According to r²SCAN+rVV10, Ge₅O₆F₈ (010) [No. 12] has an ionization potential of 10.5 eV.
According to DFT-r2SCAN, NdGaSi [No. 109] has a density of 6.36 g/cm³, an energy above competing phases of -23 meV/atom and a states at Fermi level of 0.14 per eV per atom.
According to DFT-PBE, α-manganese monoarsenide [No. 194] has a volume of 16 Å³ per atom. Measurements on MnAs (Pnma) find a volume of 16.73 Å³/atom (diffraction).
At the r²SCAN+rVV10 level, HfZr (001) [No. 51] shows a surface energy of 2.1 J/m².
At the DFT code (LDA, charged gate) level, H|Si4|CN at +1.5% strain with 17×10¹² holes per cm² shows a Stark shift of the gap of -45 meV, a gate voltage of -1.77 V and a capacitance-equivalent thickness of 1.74 nm.
According to PySCF (B3LYP, small basis), HF with trifluoroacetic acid, 230 °C, 20000 Pa (remark: the pressure is the additive's, beside 1,000 Pa of HF) has a helper's saddle energy on nitride of -0.44 eV, a helper's share of the nitride's rate of 0.97, a log10 of the nitride's etch rate in nm/min of -0.82 and a log10 of the selectivity for nitride of 3.53.
At the DFT-PBEsol level, the anion-first CdS/Ga₃InAs₃Sb interface with Ga₃InAs₃Sb under −1.5% strain shows a size of the barrier's strain of 0.578 %.
According to DFT-r2SCAN, RaPtP [No. 187] has a density of 9.81 g/cm³, an energy above competing phases of 95 meV/atom, a cohesive energy of 4.54 eV/atom and a states at Fermi level of 0.51 per eV per atom.